First-principles data

Compound & Symmetry & Case & Functional & Result & measured \\
\hline
In4AlAs2Sb3 & Cm & - & r²SCAN+rVV10 & formation energy -0.26 eV/atom & - \\
beta-V₂O₅ & - & ε_biax = -1.2% in the (001) plane & HSE06+D3(BJ) & theoretical band gap 3.12 eV & unstrained V2O5 (layered bulk V2O5, Pmmn): optical gap = 2.35 eV (optical measurement from earlier literature) \\
TiOsGa₂ & F-43m & - & SevenNet-l3i5 (machine-learned potential) & elastic constant C11 104.4 GPa; elastic constant C12 171.7 GPa; elastic constant C44 53.15 GPa & - \\
Cu₃SbTe₄ & P-43m & - & r2SCAN & density 6.117 g/cm³; mean distance to the nearest neighbour 2.598 Å; lattice constant a 6.067 Å; mean distance from Te to its 4 nearest neighbours 2.633 Å & - \\
ZnMoO₄ & P2₁/c & ε_biax = -0.5% in the (001) plane & r2SCAN & lattice constant a 5.980 Å; lattice constant b 10.19 Å; mean distance to the nearest neighbour 1.785 Å; shortest distance from Mo to its first shell of neighbours 1.760 Å; longest distance from Mo to its first shell of neighbours 1.761 Å & - \\
ScAlTa2O8 & P2/m & - & PBEsol & long-wavelength refractive index (mean over directions) 2.243 & - \\
TaFeIr2 & I-4m2 & on the lattice of CrFeIr2 & PBEsol & lowest optical phonon at the zone centre (negative if imaginary) 159.0 cm⁻¹ & - \\
Zn₃HgS₃Te & Pmm2 & in the Cd₃HgS₃Te lattice & PBEsol+D3(BJ) & density of states within about 0.2 eV of the Fermi level 0.056 states/eV per atom & - \\
NaGaH4 & Cmcm & - & RPA@r²SCAN & formation energy -0.16 eV/atom & - \\
NbFeP & F-43m & - & LDA & hole mass (harmonic mean over directions) 0.876 m_e & - \\
SrGeCl6 & Fm-3m & - & BEEF-vdW & volume 36.1 Å³/atom & - \\
LiC2HO2 & P-1 & -1.5% uniaxial strain along [100] & HSE06 & theoretical band gap 4.41 eV & - \\